With PET-OMAD-S (machine-learned potential), we obtain for ZnCd3Te3Se [R3m] a volume of 31.0 Å³/atom. With GFN1-xTB (tight binding), we obtain for InAl2PAs2 [I-4m2] (ε_[110] = -3%, uniaxial) a volume of 23.1 Å³/atom. Calculations on CuNO3 [R-3c] with SevenNet-l3i5 (machine-learned potential) yield a volume of 10.5 Å³/atom. With HISS, we obtain for CrB-type NiB (ε_[010] = -4.5%, uniaxial) a volume of 7.6 Å³/atom. Experimentally, unstrained NiB (Cmcm) has a volume of 8.02 Å³/atom (diffraction). Calculations on epsilon-Au3In ((001) biaxial strain, ε = +0.75%) with HSE yield a volume of 18.5 Å³/atom. Experiment gives unstrained Au3In (Pmmn) a volume of 17.98 Å³/atom (diffraction). Calculations on Ga2Al2PAs3 [R3m] with GGA-PBEsol yield a volume of 22.1 Å³/atom. With r²SCAN, we obtain for TiNbNi2Zn2 [P-3m1] (ε_[1-100] = +2%, uniaxial) a volume of 13.5 Å³/atom. Calculations on YTiRuAg [P4mm] with vdW-DF2 yield a volume of 20.2 Å³/atom. Calculations on WRh [P4/mmm] with LDA yield a volume of 14.2 Å³/atom. Calculations on eta-AuSn4 [Ccce] with GGA-PBEsol yield a volume of 24.9 Å³/atom. Measurements on AuSn4 (Aea2) find a volume of 24.84 Å³/atom (diffraction). Calculations on SrBi2Al2O7 [R32] with r²SCAN yield a volume of 16.6 Å³/atom. With GGA-PBEsol, we obtain for TaGe2 [Fddd] a volume of 15.9 Å³/atom. Experimentally, TaGe2 (P6222) has a volume of 15.79 Å³/atom (diffraction). Calculations on Pb3CGe2 [I-4m2] with r2SCAN-L yield a volume of 27.7 Å³/atom. Calculations on MnZnGe [P4/nmm] with r²SCAN (remark: not the ground state) yield a volume of 15.7 Å³/atom. Calculations on SrPtAgGe2 [F222] with GGA-PBEsol yield a volume of 20.1 Å³/atom. Calculations on TlNbO4 [P2/c] with r²SCAN yield a volume of 12.8 Å³/atom. Calculations on PdPt3Sn4 [Pm] with r²SCAN yield a volume of 19.6 Å³/atom. Calculations on Mg3AuZn2 [P4/mmm] with GGA-PBEsol yield a volume of 17.3 Å³/atom. With HSE, we obtain for SrYGa4 [F-43m] a volume of 21.2 Å³/atom. With MACE-MPA-0 (machine-learned potential), we obtain for AgNaCdSiS4 [I-4] a volume of 24.0 Å³/atom. With SCAN+rVV10, we obtain for Nb2Se [P4/nmm] a volume of 18.9 Å³/atom. Measurements on Nb2Se (C2/m) find a volume of 18.51 Å³/atom (diffraction). With N12-SX, we obtain for chalcopyrite CuInS2 ((001) biaxial strain, ε = +2%) a volume of 21.6 Å³/atom. As measured, unstrained CuInS2 (I-42d) has a volume of 21.04 Å³/atom (diffraction). Calculations on Tl2BaSn2Te4 [C2/m] (ε_[010] = +3%, uniaxial) with r²SCAN yield a volume of 37.6 Å³/atom. Calculations on Ta3In [Pm-3n] (at 6 GPa) with r2SCAN+SOC yield a volume of 18.0 Å³/atom.